DFT results

r2SCAN gives tetragonal URh₂Ge₂ in P4/nmm a cell volume per atom of 17.8 Å3/atom. r2SCAN+rVV10 predicts that orthorhombic Tl₂Mn₂CrS₄ in Ibam has a cell volume per atom of 22.6 Å3/atom. r2SCAN gives orthorhombic SrCuCrF₇ in Imma a cell volume per atom of 13.9 Å3/atom. r2SCAN+rVV10 gives hexagonal CsPdCl₃ in P6₃/mmc a cell volume per atom of 27.0 Å3/atom. r2SCAN+rVV10 predicts that rhombohedral Sr₂AuO₂I in R3̄m has a cell volume per atom of 24.4 Å3/atom. r2SCAN predicts that tetragonal MnAu in P4/nmm has a cell volume per atom of 16.4 Å3/atom. PBE predicts that trigonal CuScS₂ in P3m1 has a cell volume per atom of 18.4 Å3/atom. When it is measured, the volume is 18.40 Å³/atom (diffraction). r2SCAN+U+rVV10 predicts that O3-type sodium chromite has a cell volume per atom of 10.1 Å3/atom.